Simulation summary

Task: estimate the r²SCAN result for the (001) surface of Sc8Si4S5 (C2/m).
Answer: surface energy 0.49 J/m²

Q: What does HSE06 give for Pb2ZrO4 (#135)?
A: The magnetization M is 0.00 μ_B/atom.

Q: What does r²SCAN give for Sr3Cu2Sc2O5Te2 (#139)?
A: The ρ_calc is 5.59 g/cm3, the decomposition energy ΔEd (compound minus competing phases) is 30 meV per atom and the E_coh per atom is 5.40 eV per atom.

Q: What does r²SCAN+rVV10 give for K3Ba5Pt4Zn3C12P (#156)?
A: The average surface energy γ_avg of the Wulff particle is 0.48 J/m², the percentage area of the main crystallographic form in the equilibrium habit is 72 %, the flatness of the equilibrium crystal shape is 4.98, the elongation ratio of the Wulff shape is 1, the degree of sphericity of the equilibrium crystal habit is 0.62 and the formation energy at a particle size of 5 nm is -0.278 eV per atom.

Q: What does r²SCAN+rVV10 give for the (001) surface of AgIn5Te4Se4 (P-42m)?
A: The electron affinity χ from a semilocal functional is 4.70 eV and the ionisation potential from a semi-local functional is 5.02 eV.

Q: What does r²SCAN+rVV10 give for CuInSe2 (copper indium selenide) (#10)?
A: The volume per atom is 23.7 Å^3/atom.
Experimentally, CuInSe2 (I-42d) has a volume of 24.26 Å³/atom (diffraction).

Task: estimate the r²SCAN result for Ni6ZnSnN2 (P4/mmm).
Answer: B0 207 GPa

Q: What does r²SCAN+rVV10 give for the ZnNiIn4Al4F30 (1-10) surface (#2) (remark: a learned potential puts a cut that couldn't be used 0.16 J/m² lower)?
A: The ionisation potential from a semi-local functional is 10.41 eV and the electron affinity χ from a semilocal functional is 8.54 eV.

Task: estimate the r²SCAN+U result for inverse spinel nickel manganite (#91).
Answer: overpotential for the oxygen evolution reaction (OER) 0.86 V, reaction Gibbs energy ΔG of the OH-to-O step 2.09 eV and ΔG_OH* 1.08 eV

Task: estimate the r²SCAN result for the Be8PbGe7P16 (102) surface (#81) (remark: may be polar).
Answer: surface energy 1.10 J/m²

Q: What does r²SCAN give for WSi2 (C222)?
A: The volume per atom is 13.4 Å^3/atom.
Experiment gives WSi2 (I4/mmm) a volume of 13.48 Å³/atom (diffraction).

Q: What does HSE06 give for AgCdAlTe3 (#8)?
A: The calculated minimum direct band gap is 1.34 eV and the calculated Eg (with SOC) is 1.21 eV.